Calculated properties

## Hf₃TiRh₄Si₄ (Pm)
PET-OMat-S (machine-learned potential) results
arithmetic mean of the Voigt and Reuss shear moduli: 84.60 GPa
Young's modulus (Voigt–Reuss–Hill average): 220.0 GPa
frequency of the highest optical mode at Γ in the computed cell: 389.1 cm⁻¹
E_mix (ref. TiRhSi and HfRhSi, both Pnma): 2.934 meV/atom
Poisson's ratio (Voigt–Reuss–Hill average): 0.300
longitudinal sound velocity v_l (polycrystalline): 5.485 km/s

## Hf₂ZrTaS₈ (C2/m), neutral vacancy on the S sublattice (next to 2 Hf and 1 Zr), supercell of 36 atoms
r²SCAN+D3(BJ) results
density of states within about 0.4 eV of the Fermi energy: 0.371 states/eV per atom

## W₂Cr (I4/mmm), (001) face, 13.7 Å thick film
PBEsol+DMFT results
theoretical band-gap energy: 0.0 eV

## BaV₂O₆ (C222), substitutional Ti impurity at the vanadium site (site 1 of 2), 1 out of 6
TASK results
remark: doubtful
theoretical largest eigenvalue gap in the neighborhood of the Fermi level: 2.602 eV

## Cd5Zn2Se3Te4 (P1), neutral F interstitial, 28-atom cell, from the pure elements
r2SCAN results
formation energy E_f: -2.0 eV

## CdAt₂ (P3̄m1), 2D form, 3-layer
HLE16 results
ionisation energy: 7.4 eV

## Zr₂AuAl₃ (R3̄m)
PBEsol results
density of states within about 0.4 eV of the Fermi energy: 0.716 states/eV per atom

## Cu₂TeSe₃ (Cc), (010) face, 5.7 Å thick film
r2SCAN results
electron affinity (EA): 4.7 eV

## ZrTaAu₈ (Cmmm)
r2SCAN results
avg. distance from Zr to its 12 NNs: 2.932 Å

## CsBrF6 (R-3)
SevenNet-0 (machine-learned potential) results
cell volume per atom: 19 Å^3/atom
measured: volume = 17.48 Å³/atom (diffraction)

## Si₃GeC₄ (Amm2)
N12 results
directional harmonic mean hole mass ⟨1/m_h*⟩⁻¹: 0.828 mₑ
E_mix (ref. SiC and GeC, both P42/mnm): 12.50 meV/atom

## NiAu5 (C2/m)
PBEsol results
minimum optical phonon frequency ω_min at the Γ point (imaginary modes negative): 57.39 cm⁻¹

## Ag₅In (R3m), substitutional Hg impurity at the In site, 1 out of 4
HSE06 results
remark: doubtful: it includes the strain energy of another functional's geometry
energy of substitution: 0.0 eV

## Nb₆AlSi₂C₃ (Cmcm)
WC results
remark: doubtful: it includes the strain energy of another functional's geometry
formation energy per atom: -0.6 eV/atom

## Mo6Cr7 (R-3m), Ta substituting for Mo (8-fold site), 1 in 24
r2SCAN results
a: 4.808 Å
c-axis length: 26.34 Å
average bond length at the dopant site (8 nearest neighbors): 2.710 Å
relative variation of the volume per atom: 0.349 %

## Mg₂ZnHgSSe₃ (Pm)
r2SCAN results
m_e*: 0.14 mₑ

## ilmenite ZnSnO₃, (101̄1) face, 8.7 Å thick film
vdW-DF-C09 results
ionisation energy: 6.7 eV

## Hf2Zr4CoIn2 (Amm2)
r2SCAN results
density of states within about 0.4 eV of the Fermi energy: 0.994 states/eV per atom
E_mix (ref. Zr₆CoIn₂ and Hf₆CoIn₂, both P6̄2m): 21.98 meV/atom

## CdZnGe₂O₆ (C2/c), (001) face, 5.3 Å thick film
r2SCAN results
ionisation energy: 7.2 eV

## Rb₃K₂CuAsP (R3m)
GAM results
arithmetic mean of the Voigt and Reuss shear moduli: 7.00 GPa
Young's modulus (Voigt–Reuss–Hill average): 18.16 GPa
frequency of the highest optical mode at Γ in the computed cell: 306.3 cm⁻¹
E_mix (ref. Rb₃K₂CuP₂ and Rb₃K₂CuAs₂, both R3̄m): 0.451 meV/atom
Poisson's ratio (Voigt–Reuss–Hill average): 0.298
longitudinal sound velocity v_l (polycrystalline): 2.826 km/s

## PtSe₂, 2D form
LDA results
electron affinity (EA): 4.6 eV

## CsNaPtAs₂ (Cmcm), (100) face, 13.6 Å thick film
AM05 results
remark: doubtful: it includes the strain energy of another functional's geometry
surface energy per unit area: 0.3 J m-2

## TiMnIrZn (F-43m)
r²SCAN+rVV10 results
net magnetic moment μ: 0.9 Bohr magnetons per atom

## CdO, (110)-oriented film, about 11 Å thick, with magnesium in place of the outermost cadmium
HSE03 results
ionisation energy: 5.6 eV